[DFT-HSE06] Ba₂OTe (P4/nmm, #129), (001) biaxial strain, ε = -2%: theoretical E_g (direct) = 2.602 eV, median optical excitation energy = 6.542 eV, energy difference ΔE with respect to the unstrained lattice = 8.958 meV atom⁻¹, mean in-plane stress σ_∥ (positive = tensile) = -2.216 GPa [experimental value: unstrained Ba2OTe (P4/nmm): band gap = 2.93 eV (single crystal, optical absorption edge)]
[GW (G0W0@HSE06)] SbAlF₆ (R-3, #148): theoretical E_g (direct) = 8.063 eV
[r2SCAN+D3(BJ)] Au2AlGaSe4 (I222): theoretical E_g (direct) = 1.094 eV
[WC] RuAg₂O₂F₄ (C2/m, #12): theoretical E_g (direct) = 0.789 eV
[DFT-HSE06] Pb₂Sc₂O₅ (C2/m, #12): theoretical E_g (direct) = 3.451 eV
[DFT-HSE06] Al₃Ga₄N₄P₃ (Imm2, #44): theoretical E_g (direct) = 0.834 eV
[DFT-HSE06] SrHOBr (P6₃mc, #186): theoretical E_g (direct) = 5.777 eV, directional harmonic mean hole mass ⟨1/m_h*⟩⁻¹ = 1.338 m_0
[DFT-HSE06] BaCaTi₂O₆ (Pmm2, #25): theoretical E_g (direct) = 3.977 eV
[BEEF-vdW] Kr (Fm-3m), at 1.5 GPa: theoretical E_g (direct) = 7.468 eV [experimental value: Kr (solid, Fm-3m) at ambient pressure: band gap = 11.7 eV]
[DFT-r2SCAN] Cu₂ZnSnSe₂Te₂ (C2, #5) (remark: doubtful: the gap is so narrow that the bands may be crossed or inverted): theoretical E_g (direct) = 0.064 eV
[DSH] MgSn2O3 (C2/m): theoretical E_g (direct) = 3.181 eV
[HSE12s] ZrSe3 (P21/m): theoretical E_g (direct) = 1.371 eV
[r2SCAN0] chalcopyrite MgSiAs₂ (I-42d, #122): theoretical E_g (direct) = 2.657 eV, median optical excitation energy = 5.761 eV [experimental value: band gap = 1.83 eV]
[DFT-HSE06] InGa5Al2As8 (C2), at 3 GPa: theoretical E_g (direct) = 1.659 eV, directional harmonic mean hole mass ⟨1/m_h*⟩⁻¹ = 0.180 m_0
[DFT-PBEsol] Cs2MgIBr3 (Immm), at 1.5 GPa: theoretical E_g (direct) = 3.842 eV
[DFT-PBEsol] Sr3Ga3Si2SbO14 (P321): theoretical E_g (direct) = 3.673 eV
[r2SCAN+rVV10] CsNaTa₂O₆ (Amm2, #38): theoretical E_g (direct) = 3.129 eV
[DD-RSH-CAM] Ba₂BiNbO₆ (C2/m, #12): theoretical E_g (direct) = 3.742 eV [experimental value: Ba2BiNbO6 (double perovskite, R-3): smallest direct gap = 3.24 eV (film, UV-vis transmission and reflection)]
[DFT (LDA)] Pb₄H₆Cl₁₀Si₄ (P-1, #2), under 1.5 GPa: theoretical E_g (direct) = 2.378 eV
[GW (G0W0@r2SCAN)] Cd₅OTe₄ (I-4m2, #119): theoretical E_g (direct) = 1.273 eV
[r2SCANh] MgCs₂SiTeSe₃ (Cm, #8): theoretical E_g (direct) = 3.504 eV, median optical excitation energy = 6.789 eV
[GW (G0W0@r2SCAN)] TlTaF₈ (Amm2, #38): theoretical E_g (direct) = 4.888 eV, median optical excitation energy = 13.18 eV
[DFT-HSE06] Pb₂AgCuS₂F₂ (P-4m2, #115): theoretical E_g (direct) = 2.606 eV, median optical excitation energy = 5.771 eV
[DFT-HSE06] ScSb₃Se₆ (R-3m, #166): theoretical E_g (direct) = 0.377 eV
[DFT-HSE06] PbSe₂ (Pnma, #62): theoretical E_g (direct) = 0.479 eV
[PBE0] NaIn₄I₅ (R-3m, #166), (0001) biaxial strain, ε = +2.4%: theoretical E_g (direct) = 2.733 eV
[rev-vdW-DF2] C18H16Cl2N4O2S2 (P-1): theoretical E_g (direct) = 2.456 eV
[DFT (LDA)] RbKLiP (P2₁/m, #11): theoretical E_g (direct) = 0.895 eV
[DFT-r2SCAN] Cd2ZnS3 (Cc): theoretical E_g (direct) = 1.801 eV
[HSE06+D3] In₂S₂Se (R-3m, #166), keeping the Sb₂S₂Se lattice: theoretical E_g (direct) = 1.558 eV, G_Hill = 11.28 GPa, Hill Young's modulus E_H = 27.21 GPa, single-crystal elastic constant C11 = 97.42 GPa, single-crystal elastic constant C12 = 33.02 GPa, single-crystal elastic constant C13 = -0.33 GPa
[TPSSh] Ba₂CdH₆ (I4/mmm, #139): theoretical E_g (direct) = 3.436 eV
[HSE06+D3] OsO4 (I-42m), at 2 GPa: theoretical E_g (direct) = 4.665 eV, directional harmonic mean hole mass ⟨1/m_h*⟩⁻¹ = 3.851 m_0